First-principles data

hcp Cd (P6$_{3}$/mmc, No. 194), pressurized to 2 GPa
functional: SCAN
electronic DOS in a window of about ±0.2 eV centered on the Fermi energy: 0.192 states/eV per atom
Fermi-surface average of v$_{F}$: 14.72 10⁵ m/s

cubic InN, -1% strain applied along the [111] axis
functional: DFT-LDA
remark: without LO-TO splitting
top zone-centre optical mode: 473 cm⁻¹
measured: InN (F-43m): highest zone-centre phonon = 457 cm⁻¹ (film, Raman scattering)

Rh$_{2}$S$_{3}$ (R-3c, No. 167), pressurized to 3 GPa
functional: r2SCAN meta-GGA
calculated E$_{g}$^dir: 0.798 eV
measured: Rh2S3 (orthorhombic, Pbcn) at ambient pressure: band gap = 0.8 eV (thermal gap)

MoSTe (R3m, No. 160), biaxially strained by +3.6% in the (0001) plane, cell otherwise fixed
functional: GLLB-SC
calculated E$_{g}$^dir: 1.253 eV

CoPtCu (I4mm, No. 107)
functional: MACE-MPA-0 (machine-learned potential)
enthalpy of formation: 0.00 eV atom⁻¹

InGaAlSb$_{3}$ (Imm2, No. 44), under biaxial strain of -1% in the (100) plane
functional: DFT (PBEsol)
energy relative to the unstrained structure: 1.931 meV atom⁻¹
average in-plane stress (σ$_{xx}$ + σ$_{yy}$)/2 (tensile > 0): -1.014 GPa

ordered W$_{0.75}$Mo$_{0.25}$O$_{3}$ (P4, No. 75), under biaxial strain of -3% in the (100) plane
functional: PBE0@PBE
calculated bandgap energy: 3.03 eV

FeCoNi$_{2}$ (R-3m, No. 166)
functional: SevenNet-l3i5 (machine-learned potential)
Hill shear modulus: 90.74 GPa
isotropic Young's modulus in the Voigt–Reuss–Hill (VRH) scheme: 218.8 GPa
c$_{11}$: 273.1 GPa
c$_{12}$: 50.31 GPa
c$_{13}$: 26.13 GPa
c$_{33}$: 368.2 GPa

La$_{3}$AgGeS$_{7}$ (P6$_{3}$, No. 173)
functional: HSE06@PBE
calculated bandgap energy: 3.41 eV
measured: band gap = 2.5 eV (hexagonal)

cubic CsGeBr3 (Pm-3m)
functional: r2SCAN meta-GGA
average volume per atom: 34.3 Å^3/atom

Sr$_{2}$IrVO$_{6}$ (I4/m, No. 87)
functional: revTPSS
remark: doubtful: it includes the strain energy of another functional's geometry
enthalpy of formation: -2.21 eV atom⁻¹

MnPdCo$_{2}$ (P4mm, No. 99), +1.5% strain applied along the [001] axis
functional: DFT (PBE)
lattice parameter a: 2.768 Å
unit-cell parameter c: 13.29 Å
mass per unit volume: 9.102 g/cm^3
mean nearest-neighbour distance: 2.521 Å
minimum first-shell distance around Co: 2.418 Å
maximum distance from Co to its first-shell neighbors: 2.970 Å